Calculated properties

the cubic antiperovskite Ca3AuN (221) surface was studied in PBEsol, where its specific surface energy equals 0.87 J m⁻².
Within r2SCAN, As1 O4 Ta1 in I-4 is found to have a volume per atom of 14.8 A^3/atom.
Ca18 Mg5 O24 Pt1 in P1 was studied in PBE0, where its volume per atom equals 13.0 A^3/atom.
Within r²SCAN+U, the (103) surface of Ti2O3 in Immm (on: cation) (remark: with the H2O split) is found to have an energy change upon H2O adsorption on a metal or metalloid ion of -0.96 eV and a cation-site adsorption energy of CO relative to that of H2O of 0.03 eV.
Si1 Te1 Ti1 in P4/ncc was studied in r²SCAN+D4, where its ρ equals 5.25 g/cc, its energy relative to competing phases equals 26 meV atom⁻¹ and its total DOS at the Fermi energy equals 0.31 per eV per atom.
Measurements on SrBi2O6 (P-31m) find a volume of 15.77 Å³/atom (diffraction). Within HSE06, SrBi2O6 in P-31m is found to have a volume per atom of 15.9 A^3/atom.
Within r2SCAN, the β-trizinc diphosphate (210) surface in P21/c is found to have a specific surface energy of 0.56 J m⁻².
Within r2SCAN, the Cr1 Ge3 Mo4 (100) surface in I4/mcm is found to have an electron work function of 4.05 eV.
Within BEEF-vdW, on RPBE's structures, the Ag5 Hf12 Os4 Re5 (100) surface in Cmmm (slab: large) is found to have a BEEF-vdW-computed energy of adsorption for CO of -0.31 eV.
Within r2SCAN, Zr4O5N2 in Amm2 is found to have a ρ of 5.00 g/cc, an energy relative to competing phases of 104 meV atom⁻¹ and an atomization energy per atom of 7.26 eV per atom.
brownmillerite dicalcium ferrite was studied in r2SCAN, where its net magnetization equals 0.00 μB/atom.
Within HSE06, Al1 Ir1 Sr1 in P4/nmm is found to have a calculated electronic band gap of 0.00 eV.
Within r2SCAN, the B2 VMn (210) surface is found to have a specific surface energy of 2.42 J m⁻².
Ba3 Ge2 Se2 in Amm2 was studied in r²SCAN+rVV10, where its ΔHf equals -1.48 eV per atom.
Within r2SCAN, Al3 N8 W4 in P63/mmc is found to have a volume per atom of 9.6 A^3/atom.
rock-salt BaTe in Fm-3m was studied in PBE0, where its calculated electronic band gap equals 2.98 eV.
Sc3O4 in Cmcm was studied in r2SCAN, where its calculated electronic band gap equals 0.00 eV.
Experimentally, BiAsO4 (phase not stated) has a formation enthalpy of -795.21 kJ/mol (298.15 K). BiAsO4 in I41/amd was studied in r²SCAN+rVV10, where its ΔHf equals -1.47 eV per atom.
the Ag2 Ge1 Hg1 Se4 (001) surface in I-4 was studied in r²SCAN+rVV10 (remark: may be polar), where its specific surface energy equals 0.44 J m⁻².
Within PBEsol, La4NiBi2 in I-42d is found to have a calculated electronic band gap of 0.00 eV.
As4 Cs1 Ru4 Sr1 in P4/mmm was studied in PBEsol, where its ΔHf equals -0.53 eV per atom.
Within r2SCAN, the lanthanum copper oxysulfide (102) surface in P4/nmm is found to have an ionization potential (IP) of 3.61 eV.
Within r2SCAN, Al3 Cd1 Li1 O12 Si3 in P-3 is found to have a ρ of 3.22 g/cc, an energy relative to competing phases of 46 meV atom⁻¹ and an atomization energy per atom of 5.97 eV per atom.
Within RPBE, the B6 Co21 Hf2 (111) surface in Fm-3m is found to have a RPBE ΔE_ads(*O) of -0.50 eV, a RPBE ΔE_ads(*C) of 1.86 eV and a DFT-RPBE ΔΔE_ads(C − O) of 2.37 eV.
Within r2SCAN, Be2 Ir2 Zn1 in P4/mbm is found to have a K0 of 223 GPa.
Within HSE06, Al1 Cu1 S4 Zn2 in Pmn21 is found to have a ΔHf of -0.98 eV per atom.
Within r2SCAN, Hg2SiO4 in Fddd is found to have a volume per atom of 14.3 A^3/atom.
Within r²SCAN+rVV10, GaAlTe2 in Cm (no spin) is found to have a calculated Eg (direct) of 1.53 eV.
Within r2SCAN, the (0001) surface of Ge7S3 in P-3 is found to have an electron work function of 6.03 eV.
Mg5 O36 Pt1 V12 in P-1 was studied in r2SCAN, where its electronic dielectric permittivity εel (r2SCAN meta-GGA) equals 5.42.
I1 P1 Zn2 in Pna21 was studied in r²SCAN+rVV10, where its K0 equals 45 GPa.
Within r²SCAN+D4, O23 Se3 U3 V2 in C2 is found to have a K0 of 23 GPa.